Simulation summary

crystal  symmetry  case  method  remark  result  lab value
ScGaN2  P1  -  PET-OMAD-S (machine-learned potential)  -  heat of formation -1.12 eV atom⁻¹  -
A15 V3Ir  Pm-3n  -1.5% uniaxial strain along [001]  HSE06  -  lowest optical-branch frequency at the BZ center (negative for an imaginary mode) 149.6 cm^-1  -
MgTaN2  R-3m  -  PET-OMat-S (machine-learned potential)  -  polycrystalline shear modulus in the Voigt-Reuss-Hill approximation 137.0 GPa; Hill-averaged Young's modulus 337.6 GPa; elastic tensor component C11 434.4 GPa; elastic tensor component C12 139.3 GPa; elastic tensor component C13 88.14 GPa; elastic tensor component C33 396.6 GPa  -
SnC2N2Se2  P-1  -  LDA  -  electron effective mass 1.19 m₀  -
BaSrIn  F-43m  -  HISS  -  lowest optical-branch frequency at the BZ center (negative for an imaginary mode) 88.34 cm^-1  -
BeHg3Te4  P-43m  -  r2SCAN  without LO-TO splitting  maximum zone-center phonon frequency (no LO-TO splitting) 385 cm^-1  -
Ti5Pt3  P4/mmm  -  r2SCAN  -  heat of formation -0.77 eV atom⁻¹  -
AlB3P4  Cm  +1.6% biaxial strain in the (010) plane, other dimensions held  HSE06  -  calculated lowest direct bandgap 1.546 eV  -
YZn3Co2  Cmmm  -  HSE06  -  net magnetization 0.47 Bohr magnetons per atom  -
InAsO3  R3m  -  HSE06  -  electron effective mass 0.45 m₀  -
In2Ga2P3As  Cmm2  -  r2SCAN  -  calculated lowest direct bandgap 1.038 eV  -
GaSb4P2As3  Imm2  -  LDA  -  volume 26.8 Å^3/atom  -
Na2LiMoF6  Fm-3m  -  MS0  -  electron effective mass 0.60 m₀  -
TiHf2CN2  I4mm  in the TiNb2CN2 lattice  r2SCAN  -  c-axis resistivity–mean free path product 14.15 10⁻¹⁶ Ω m²  -
HfZrTiSeS5  Cm  -  rVV10  -  volume 22.4 Å^3/atom  -
LiGaSe2  I-42d  -  PBEsol  without LO-TO splitting  maximum zone-center phonon frequency (no LO-TO splitting) 341 cm^-1  -
γ-InSe  R3m  +2.4% biaxial strain in the (0001) plane  PET-OMat-S+D3(BJ) (machine-learned potential)  -  volume 30.2 Å^3/atom  -
Ca3SnPb2Te6  C2/m  -  r2SCAN  -  volume 33.4 Å^3/atom  -
NiAgIn4  P4/mmm  -  r2SCAN  -  unit cell dimension a 4.419 Å; lattice parameter c 6.643 Å; crystal density 8.012 g/cm³; avg. NN distance rNN 2.706 Å  -
CdZnGeSe4  I-4  +2.4% uniaxial strain along [100]  HSE06  -  calculated lowest direct bandgap 1.803 eV  -
BaIrH6  R-3m  -  SevenNet-0 (machine-learned potential)  -  volume 12.8 Å^3/atom  -
Bi3O4Br  P4/mmm  -  BEEF-vdW  -  elastic Debye temperature θD 232.8 K  -
In2STe2  Imm2  -  LDA  doubtful: it includes the strain energy of another functional's geometry  heat of formation -0.33 eV atom⁻¹  -
Hg4Zn2S3Se3  P3m1  -2.25% (0001) biaxial strain, out-of-plane dimension fixed  LDA  -  strain-induced change in total energy 11.31 meV per atom; average in-plane normal stress (+ tensile, − compressive) -3.453 GPa  -
KCaScF6  P-6  -  LDA  doubtful: it includes the strain energy of another functional's geometry  heat of formation -3.91 eV atom⁻¹  -
LaCu2Al3  P6/mmm  -  PBEsol  -  heat of formation -0.45 eV atom⁻¹  -
NbCdGa2  P4/mmm  -  PBEsol  -  average DOS within approximately ±0.2 eV of the Fermi level 0.661 states/eV per atom; mean Fermi velocity ⟨vF⟩ 4.173 10⁵ m/s  -
CaAg2SeTe  P3m1  -  r2SCAN  -  lowest optical-branch frequency at the BZ center (negative for an imaginary mode) 54.99 cm^-1  -
RbZnSbI6  P312  -  PBEsol  -  volume 43.9 Å^3/atom  -
zinc-blende ZnS  F-43m  +1.6% biaxial strain in the (110) plane  DD-RSH-CAM  -  calculated VBM–CBM gap 3.83 eV  unstrained ZnS (β, zincblende, F-43m): band gap = 3.84 eV
pyrite-type magnesium dioxide  -  -  HSE06  -  unit cell dimension a 4.834 Å; crystal density 3.312 g/cm³; avg. NN distance rNN 1.667 Å; minimum distance from Mg to its nearest neighbors 2.083 Å; longest Mg bond length in the first coordination shell 2.083 Å  density = 3.3 g/cm³; MgO2 (Pa-3): a = 4.839 Å (nanostructure, powder XRD matched to a JCPDF card)
Na2SnZrSe2S2  P2/m  -  rSCAN  doubtful: it includes the strain energy of another functional's geometry  heat of formation -1.29 eV atom⁻¹  -